Simulation summary

| Crystal | Symmetry | System | Method | Computed band gap [eV] | lab value |
|---|---|---|---|---|---|
| TiSi3C4(11-20) surface | P3m1 | 4.7 Å film | DFT-HSE06 | 0.49 | - |
| ordered Sn0.5Si0.25Ge0.25O2 | Immm | - | PW91 | 1.76 | - |
| ordered Cd0.5Hg0.5S(11-20) surface | P3m1 | 6.2 Å film | HSE06@PBE | 2.54 | - |
| rhombohedral Bi2Se3 | R-3m | sheet, 1 layer | HSE06@PBE | 1.45 | Bi2Se3 (tetradymite-type, 6 quintuple layers, R-3m): optical gap 0.5 eV (few layers, film, 6 layers, optical absorption) |
| fluorite-type SrCl2 | Fm-3m | (111) surface, 12.0 Å film | HSE06@PBE | 6.60 | bulk SrCl2 (Fm-3m): band gap 7.5 eV (Cl K and L2) |
| BiSbSeSTe | - | 2D slab | HSE06@PBE | 1.54 | - |
| zinc blende Si0.5Ge0.5 | - | - | HSEsol | 1.09 | Si0.5Ge0.5 (alloy, amorphous): optical gap 1.45 eV (film, hydrogenated a-Si,Ge:H, about 50 at.% Ge, glow discharge, Tauc plot) |
| ordered Sn0.5Si0.5O2 | P2_1 | - | mBJ | 4.29 | - |
| rock salt ZrC(001) surface | Fm-3m | 14.0 Å film | rVV10 | 0.00 | - |
| ordered Hg0.4Zn0.6S | - | film with its surfaces parallel to the (11-20) planes, about 8 Å thick (on the ordered crystal's own axes) | DFT (LDA) | 1.48 | - |
| HfO2 | - | (010) film, about 8 Å thick, with W for the outermost Hf | DFT-r2SCAN | 2.04 | - |
| ordered Sn0.125Ge0.125Si0.75O2 | C2/m | - | DFT (LDA) | 2.91 | - |
| Rb2N2O3SeS2 | Pm | - | HSE06@PBE | 2.03 | - |
| ordered Ga0.5Al0.5As | P3m1 | - | HSE06@PBE | 1.45 | - |
| MgZnBrCl3 | - | sheet | HSE03 | 5.36 | - |
| CaCu5-type LaCu5 | - | - | SCAN | 0.00 | band gap 0 eV (Haucke compound, a metal, no gap) |
| SiO2 | - | film with its surfaces parallel to the (110) planes, about 12 Å thick | HSE06@PBE | 5.62 | - |
| zinc blende SnC(110) surface | - | 7.1 Å film, hydrogen-capped | PBE0@PBE | 3.58 | - |
| Ga5N2PSb2 | Cm | - | DFT-PBE | 0.00 | - |
| ordered Hf0.5Zr0.5O2 | P2_1/m | - | DFT-r2SCAN | 4.79 | - |
| rhodium sulfide (Rh2S3) | R-3c | (0001) surface plane, 5.3 Å film | DFT-PBE | 0.00 | bulk Rh2S3 (orthorhombic, Pbcn): band gap 0.8 eV (thermal gap) |
| Al3AsSb2 | P3m1 | (11-20) surface, 8.5 Å film | DFT-PBE | 0.81 | - |
| rutile GeO2 | P42/mnm | (110) surface, 15.9 Å film | DFT-r2SCAN | 1.72 | bulk GeO2 (rutile, P42/mnm): band gap 4.6 eV (single crystal, spectroscopic ellipsometry) |
| hafnium niobium telluride (HfNbTe4) | P2/m | - | r2SCAN+D3(BJ) | 0.00 | - |
| Al2In2AsSb3 | Cmm2 | - | DFT-HSE06 | 0.86 | - |
| Eu-Zn compound EuZn3 | Fm-3m | - | PW91 | 0.00 | - |
| 3R-MoS2 | - | - | HSE06@PBE | 1.38 | - |
| ordered In0.75Ga0.25Te0.5Se0.25S0.25 | Cm | - | r2SCAN+D4 | 0.79 | - |
| Co3B | Pnma | - | DFT (LDA) | 0.00 | band gap 0 eV (a metal, no gap) |
| tungstenite (WS2) | P6_3/mmc | 2D slab, 3 layers | optB88-vdW | 1.25 | WS2 (P63/mmc): optical gap 2.1 eV (monolayer) |
| lithium silver chloride (Li2AgCl3) | Immm | (010) surface plane, 13.1 Å film | DFT-HSE06 | 4.45 | - |
| w-BN | P63mc | (10-10) surface, 6.6 Å film | non-SCC DFTB+LJ (tight binding) | 3.79 | bulk BN (h-BN, P63/mmc): band gap 6.1 eV |